Calculated properties

Compound & Symmetry & System & Functional & Remark & Result & experiment \\
\hline
SrAu2Al2 & I4/mmm & (100) surface, 4.3 Å film & r²SCAN & - & average nearest-neighbour interatomic distance 2.666 Å; separation of the film's two opposite outermost atomic planes 2.311 Å; separation of the closest pair of atoms 2.511 Å & - \\
KBiSSe & R3m & (11-20) surface, 8.3 Å film & LDA & - & E_vac − E_VBM 4.7 eV & - \\
hexagonal ordered W0.5Mo0.5Se2 & P-6m2 & neutral F interstitial, 24-atom cell & r²SCAN+rVV10 & - & max. displacement of host atoms 0.356 Å & - \\
pyrite-type PbO2 & - & Bi substituting for Pb, 1 in 16 & AM05 & doubtful: it includes the strain energy of another functional's geometry & substitution energy E_sub -1.0 eV & - \\
monoclinic ordered WSe1.5Te0.5 & P2/m & As substituting for Te, 1 in 4 & HSE06+D3(BJ) & - & calculated electronic gap between occupied and empty levels 0.000 eV & - \\
tetragonal Zr2Ni2GaSb & I-42d & (110) slab, 4.2 Å film & r²SCAN+rVV10 & doubtful: the gap is so narrow that the bands may be crossed or inverted & calculated direct gap Eg,dir 0.120 eV & - \\
tetragonal CaCuBN & P4/nmm & Cd substituting for Ca, 1 in 8 & SevenNet-0 (machine-learned potential) & - & substitution energy E_sub 3.4 eV & - \\
tetragonal MgCu2TiS4 & I-4 & - & r²SCAN & doubtful & electron effective mass m* 1.47 m0 & - \\
orthorhombic MgCd2Te3 & Cmc2_1 & (110) slab, 4.5 Å film & sX-LDA & - & calculated bandgap energy 2.9 eV & - \\
orthorhombic Tl2Te & Cmcm & - & PET-OMAD-S (machine-learned potential) & - & average volume per atom 35 Å³ per atom & Tl2Te (C2/c): volume = 32.68 Å³/atom (293 K, diffraction) \\
ThNCl & P4/nmm & I substituting for Cl, 1 in 16 & r²SCAN & - & lattice constant a 4.093 Å; lattice parameter c 7.124 Å; avg. dopant–NN distance (13 neighbors) 3.417 Å; lattice volume change on a per-atom basis 1.836 % & - \\
rhombohedral LaFe2Si & R3m & - & mBEEF & - & magnetic moment per atom 0.7 Bohr magnetons per atom & - \\